crystal; symmetry; case; functional; result
SrIr3O6; C2/m, No. 12; -; r2SCAN meta-GGA; compression modulus 108 GPa
double perovskite LiLa2NbO6; -; -; r2SCAN meta-GGA; "shear modulus 57 GPa; E 144 GPa"
Ba4Ti6O13N; I4/mmm; -; r2SCAN meta-GGA; "shear modulus 88 GPa; E 222 GPa"
BiRhTi4Sn14O40; P-1, No. 2; pH: 7; a Pourbaix diagram (r2SCAN, with tabulated energies of ions and oxides); "ΔG_pbx (pH 7, 1.23 V) 0.04 eV atom⁻¹; fraction of non-O, non-H atoms dissolved or released as gas at pH 7 and 1.23 V 0.00 %; volume of oxygen-bearing solid decomposition products relative to the original volume at 1.23 V and pH 7 1.0"